First-principles data

Q: What does SevenNet-0 (machine-learned potential) give for ordered Mg0.6Zn0.4S0.6Se0.4 in R3m (-2.25% uniaxial strain along [1-100])?
A: The E(ε) − E(0) is 2.271 meV per atom and the uniaxial stress (tension positive) is -1.357 GPa.

Q: What does DFT (r2SCAN) give for Ag2ZnGeS4 in I-42m?
A: The ρ is 4.666 g/cm³, the average nearest-neighbor distance is 2.330 Å, the a-axis length is 5.321 Å, the length of lattice vector c is 12.12 Å and the mean bond length between the S site and its 4 nearest neighbours is 2.421 Å.
Experimentally, it has a = 5.746, c = 10.332 Å (Cu2FeSnS4 type, powder XRD). Experimentally, Ag2ZnGeS4 (tetragonal) has a density of 4.6799 g/cm³ (calculated from X-ray cell).

Q: What does hybrid DFT (HSE06) give for LaCu2Ge2 in I4/mmm?
A: The mean atomic volume is 18.2 A^3/atom.

Q: What does GAM give for PbSnSSe in P2/m (-1% uniaxial strain along [100])?
A: The mean atomic volume is 29.6 A^3/atom.

Q: What does hybrid DFT (HSE06) give for RbNaSn2Cl6 in R3?
A: The calculated bandgap is 4.03 eV.

Q: What does GAM give for ordered Cd0.5Hg0.25Zn0.25S in P-4m2?
A: The E_f is -0.42 eV/atom.

Q: What does DFT (r2SCAN) give for RbCa2TaO5 in Immm?
A: The ρ is 5.348 g/cm³, the average nearest-neighbor distance is 2.174 Å, the a-axis length is 3.988 Å, the lattice parameter b is 6.070 Å, the length of lattice vector c is 10.94 Å and the mean bond length between the Ca site and its 7 nearest neighbours is 2.482 Å.

Task: estimate the SCAN result for CsRb2Au3As2 in R-3m.
Answer: electron effective mass m* 0.34 m_0

Task: estimate the DFT (r2SCAN) result for ordered Sn0.2Ge0.8 in R3m (+1.6% uniaxial strain along [0001]).
Answer: average transverse strain -0.260 %

Q: What does HSE06+D3(BJ) give for AlTe in F-43m?
A: The calculated bandgap is 0.00 eV.

Task: estimate the OFR2 result for ordered Mg0.4Zn0.6O in I-4m2.
Answer: electron effective mass m* 0.24 m_0

Task: estimate the HISS result for gamma-TiAl in P4/mmm (-3% uniaxial strain along [001]).
Answer: calculated bandgap 0.00 eV
Measurements on unstrained TiAl (phase not stated) find a band gap of 0 eV (metallic, no gap).

Task: estimate the MS0 result for Al5P2As2Bi in R3m (-1% biaxial strain in the (0001) plane).
Answer: calculated bandgap 0.00 eV

Q: What does HSE12s give for Ca2PdAu in Fm-3m?
A: The calculated bandgap is 0.00 eV.

Task: estimate the DFT (r2SCAN) result for 2H-Au (+1% uniaxial strain along [11-20]).
Answer: mean atomic volume 17.6 A^3/atom
In the lab, unstrained Au (P63/mmc) shows a volume of 17.77 Å³/atom (diffraction).

Q: What does DFT (PBEsol) give for SrPbF6 in R-3 (on the lattice of BaPbF6)?
A: The min. optical phonon freq. at Γ (imag. as negative) is -47.12 cm⁻¹, the mean electronic dielectric constant ε_∞ is 2.674, the long-wavelength index of refraction (isotropic average) is 1.635 and the birefringence Δn (n_e − n_o) is 0.085.

Task: estimate the DFT (PBEsol) result for Ga3AlAs2Bi2 in P3m1 (on the lattice of Ga3AlAs2Sb2).
Answer: electronic density of states near the Fermi level (within about 0.2 eV) 0.128 states/eV per atom

Q: What does HSE03+SOC give for BaRhAg2 in R-3m?
A: The electronic density of states near the Fermi level (within about 0.2 eV) is 0.425 states/eV per atom and the Fermi-surface average of v_F is 5.778 10⁵ m/s.

Q: What does TPSS give for Ir2RhCu in P4mm?
A: The mean atomic volume is 13.6 A^3/atom.

Q: What does DD-RSH-CAM give for CaZnAsF in P4/nmm?
A: The calculated bandgap is 2.36 eV.

Task: estimate the WC result for YRhF6 in R-3.
Answer: E_f -2.76 eV/atom

Task: estimate the PET-MAD-S 1.6 (machine-learned potential) result for BaCuScSe3 in P21/m.
Answer: mean atomic volume 25.2 A^3/atom

Q: What does r2SCAN-L give for Ag2B in Pnnm (on the lattice of Pd2B)?
A: The electronic density of states near the Fermi level (within about 0.4 eV) is 0.477 states/eV per atom.

Q: What does DFT (PBEsol) give for TiPt2Ga in P63/mmc?
A: The mean atomic volume is 15.8 A^3/atom.